Computed values

| formula | space group | case | method | remark | static dielectric constant | experiment |
|---|---|---|---|---|---|---|
| LiZrRuAs | F4̄3m, #216 | - | PBEsol | - | 34.4 | - |
| Mg₂Sb₂O₇ | C2/m, #12 | - | r²SCAN+D3(BJ)-ATM | - | 10.0 | - |
| SnGe₂SiSe₈ | P4̄, #81 | - | r2SCAN | - | 9.2 | - |
| CuAlS₂ (copper aluminum disulfide) | P6₃/mmc, #194 | +1.2% uniaxial strain along [11-20] | GAM | doubtful: the result may have an error that comes from the set-up or the analysis | 10.9 | unstrained CuAlS2 (I-42d): static permittivity = 7.78 (average over crystal directions) |
| ilmenite-type zinc metagermanate | R3̄, #148 | +2.4% biaxial strain in the (0001) plane, other dimensions held | PBEsol | - | 18.9 | - |
| ZnCd2S3 | Cmc21 | - | r2SCAN | - | 8.9 | - |
| Li4AgCl5 | R3m | on the lattice of Li4AgBr5 | r2SCAN | - | 6.9 | - |
| CaSb₂SnO₆ | R3, #146 | +0.75% shear strain between [1-100] and [0001] | r2SCAN | - | 7.8 | - |
| Li₂HgBr₄ | I4̄2m, #121 | at 0.5 GPa | PBEsol+D3(BJ) | - | 6.9 | - |
| RbLiCdO₂ | C2/m, #12 | +3% biaxial strain in the (001) plane, other dimensions held | r2SCAN | - | 9.9 | - |
| LiZn₂GaS₄ | I4̄2m, #121 | at 15 GPa | PBEsol | - | 7.6 | - |
| SrAgO₂ | C2/m, #12 | +2.4% uniaxial strain along [001], other dimensions held | r²SCAN+D3(BJ) | doubtful | 17.5 | - |
| ordered Mg₀.₅Zn₀.₅S | I4̄2d, #122 | at 4 GPa | r2SCAN | - | 6.9 | - |
| Na₂Li₂BaP₂ | R3̄m, #166 | - | r²SCAN+D3(BJ)-ATM | - | 15.1 | - |
| SrAg₂GeS₃Se | P1, #1 | - | r2SCAN | doubtful | 13.7 | - |
| Tl3NbO4 | Imm2 | at 4 GPa | r2SCAN | - | 16.6 | - |
| K₃F₂Br | Immm, #71 | +1.5% uniaxial strain along [100] | r2SCAN | - | 5.3 | - |
| Ba₂LaTaO₆ | P2₁/c, #14 | - | r2SCAN | - | 38.1 | Ba(La0.5Ta0.5)O3 (alloy): static permittivity = 37 (ceramic, microwave frequency) |
| InScGe₂O₇ | C2, #5 | - | r2SCAN | - | 13.6 | - |
| CaTiF₆ (calcium hexafluorotitanate) | Fm3̄m, #225 | +2% uniaxial strain along [110] | PBEsol | - | 6.6 | - |
| HfZr₂SiC₄ | P3m1, #156 | -0.75% biaxial strain in the (11-20) plane | r2SCAN | doubtful | 18.9 | - |
| Ba2Ag5LaSe5S | Cm | - | PBEsol | doubtful | 15.8 | - |
| RbNaMgO₂ | C2/c, #15 | +1.5% biaxial strain in the (001) plane | PBEsol | - | 14.0 | - |
| Ba₂AlNbO₆ (barium aluminum niobate) | Fm3̄m, #225 | - | r²SCAN+D3(BJ)-ATM | - | 26.5 | - |